At the r2SCAN meta-GGA level, CaCu4In in F-43m (remark: without LO-TO splitting) shows a maximum zone-center phonon frequency (no LO-TO splitting) of 247 1/cm. At the r2SCAN meta-GGA level, CdLa2SiO6 in R-3 (remark: without LO-TO splitting) shows a maximum zone-center phonon frequency (no LO-TO splitting) of 733 1/cm. According to r2SCAN meta-GGA, Ag2HgSiSTe3 in Cm (remark: without LO-TO splitting) has a maximum zone-center phonon frequency (no LO-TO splitting) of 520 1/cm. According to r2SCAN meta-GGA, LuCoC2 in Amm2 (+2.25% shear strain between [001] and [010]) (remark: doubtful: the differences between the cells may be largely numerical noise or rounding; without LO-TO splitting) has a maximum zone-center phonon frequency (no LO-TO splitting) of 1331 1/cm. According to PET-MAD-S 1.6+D3(BJ) (machine-learned potential), Mg2Cd3S2Te3 in Imm2 (remark: without LO-TO splitting) has a maximum zone-center phonon frequency (no LO-TO splitting) of 348 1/cm. According to rVV10, Se2F in C2/m (remark: without LO-TO splitting) has a maximum zone-center phonon frequency (no LO-TO splitting) of 307 1/cm. According to DFT (PBEsol), BaSc2Ag3 in P4/mmm (remark: without LO-TO splitting) has a maximum zone-center phonon frequency (no LO-TO splitting) of 200 1/cm. At the PET-MAD-S 1.6 (machine-learned potential) level, CuHgAs in P6_3mc (remark: without LO-TO splitting) shows a maximum zone-center phonon frequency (no LO-TO splitting) of 208 1/cm. According to DFT (PBEsol), AgRuAu2 in I-4m2 (remark: without LO-TO splitting) has a maximum zone-center phonon frequency (no LO-TO splitting) of 194 1/cm. At the r2SCAN meta-GGA level, B2 AuZn in Pm-3m (remark: without LO-TO splitting) shows a maximum zone-center phonon frequency (no LO-TO splitting) of 136 1/cm. According to r2SCAN+rVV10, manganese disulphide (MnS2) in P-3m1 (remark: without LO-TO splitting) has a maximum zone-center phonon frequency (no LO-TO splitting) of 385 1/cm. When MnS2 (pyrite, Pa-3) is measured, the highest zone-centre phonon is 480 cm⁻¹ (powder, Raman scattering in diamond anvil cell). At the r2SCAN meta-GGA level, Ag2HgSnSe4 in I-42m (remark: without LO-TO splitting) shows a maximum zone-center phonon frequency (no LO-TO splitting) of 226 1/cm. At the r2SCAN meta-GGA level, CaWS4 in I41/a (remark: without LO-TO splitting) shows a maximum zone-center phonon frequency (no LO-TO splitting) of 478 1/cm. At the r2SCAN meta-GGA level, Cs2NaInBr4 in P2/m (remark: without LO-TO splitting) shows a maximum zone-center phonon frequency (no LO-TO splitting) of 118 1/cm. At the DFT (PBEsol) level, InB2N3 in P3m1 (remark: without LO-TO splitting) shows a maximum zone-center phonon frequency (no LO-TO splitting) of 1241 1/cm. At the r2SCAN+D3(BJ) level, CsRbGaInO4 in P2/m (remark: without LO-TO splitting) shows a maximum zone-center phonon frequency (no LO-TO splitting) of 531 1/cm. At the DFT (PBEsol) level, KNa2As in R3m (remark: without LO-TO splitting) shows a maximum zone-center phonon frequency (no LO-TO splitting) of 210 1/cm. At the DFT (PBEsol) level, Ti3ReNi2 in P4/mmm (remark: without LO-TO splitting) shows a maximum zone-center phonon frequency (no LO-TO splitting) of 306 1/cm. According to DFT (PBEsol), In2Sn in C2/m (remark: without LO-TO splitting) has a maximum zone-center phonon frequency (no LO-TO splitting) of 112 1/cm. According to HSE06 hybrid DFT, BaMgSe2O6 in R-3 (remark: without LO-TO splitting) has a maximum zone-center phonon frequency (no LO-TO splitting) of 842 1/cm. According to PET-OMAD-S (machine-learned potential), Mo2Si in P-31m (remark: without LO-TO splitting) has a maximum zone-center phonon frequency (no LO-TO splitting) of 482 1/cm. According to r2SCAN meta-GGA, PdAgO2 in Pmmm (+1% biaxial strain in the (001) plane) (remark: without LO-TO splitting) has a maximum zone-center phonon frequency (no LO-TO splitting) of 545 1/cm. According to SevenNet-l3i5 (machine-learned potential), MgV2Se4 in C2/m (remark: without LO-TO splitting) has a maximum zone-center phonon frequency (no LO-TO splitting) of 299 1/cm. At the DFT (PBEsol) level, MgNi2In in P4/mmm (remark: without LO-TO splitting) shows a maximum zone-center phonon frequency (no LO-TO splitting) of 300 1/cm.